Computed values

formula & space group & system & expt. & functional & remark & result \\
\hline
spinel Zn$_{2}$SiO$_{4}$ & - & - & - & rigid-ion Morse (force field) & - & energy relative to the Pbam phase -197.6 meV/atom \\
Ge4Si & Imma & -1.5% biaxial strain in the (001) plane & - & GFN1-xTB (tight binding) & - & strain energy 3.836 meV/atom; mean in-plane stress σ$_{∥}$ (positive = tensile) -1.754 GPa \\
orthorhombic InPtZn & Imma & +2.4% [001] uniaxial strain, lateral dimensions fixed & - & PET-OMat-S (machine-learned potential) & - & strain energy 5.387 meV/atom; σ (uniaxial, tension positive) 3.685 GPa \\
MgSnAs2 & Ima2 & - & - & GGA-PBE & - & density 5.280 g/cm³; mean nearest-neighbour distance 2.763 Å; unit-cell edge length a 6.005 Å; lattice parameter b 7.812 Å; cell parameter along the c axis 7.853 Å; average distance from the As site to the atoms in its nearest-neighbour shell 3.029 Å \\
diaspore-type HScO$_{2}$ & - & - & bulk modulus = 101 GPa (powder, in situ X-ray diffraction to 4.12 GPa) & GGA-PBE & - & compression modulus 98 GPa \\
monoclinic OsCoSb$_{4}$ & P2/m & (001) plane strained biaxially by +1% & - & DFT-LDA & - & strain energy 3.575 meV/atom; mean in-plane stress σ$_{∥}$ (positive = tensile) 2.778 GPa \\
hexagonal VSSe & P$\bar{6}$m2 & FM & - & PBE+D3(BJ) & - & unit-cell edge length a 3.216 Å; cell parameter along the c axis 11.90 Å; density 5.049 g/cm³; mean nearest-neighbour distance 2.413 Å \\
rhombohedral Ag$_{5}$As & R32 & - & - & GGA-PBEsol & - & formation enthalpy 0.06 eV/atom \\
trigonal ordered Mg$_{0.5}$Zn$_{0.5}$O & P3m1 & (0001) plane strained biaxially by -0.8% & Mg0.5Zn0.5O (alloy, P63mc): band gap = 4.5 eV (film) & HSE06@PBE & - & calculated lowest direct bandgap 3.305 eV \\
WMoCuAl5 & P4/mmm & - & - & GGA-PBEsol & doubtful: it includes the strain energy of another functional's geometry & formation enthalpy -0.19 eV/atom \\
La3Cr3Bi4 & I-4 & - & - & GGA-PBE & - & calculated band gap on the k-point mesh, which may exceed the true gap (0 if below 0.1 eV) 0.00 eV \\
rhombohedral RhPt & R$\bar{3}$m & (0001) plane strained biaxially by -0.8% & - & PET-MAD-S 1.6 (machine-learned potential) & - & strain energy 2.457 meV/atom; mean in-plane stress σ$_{∥}$ (positive = tensile) -3.439 GPa \\